Simulation summary

[r²SCAN+rVV10] AlTaWO7 in P21/c: computed band gap = 3.04 eV
[DD-r²SCANH with spin-orbit coupling] YPO4 in Cmcm: computed band gap = 8.52 eV [measured: YPO4 (I41/amd): optical gap = 8.55 eV (powder, 7 K, exciton peak in VUV luminescence excitation spectrum)]
[GW (G0W0@r²SCAN)] CaNNa21O37Zr12 in No. 8: computed band gap = 5.53 eV
[r²SCAN0] BeCl4Li2 in No. 62: computed band gap = 9.06 eV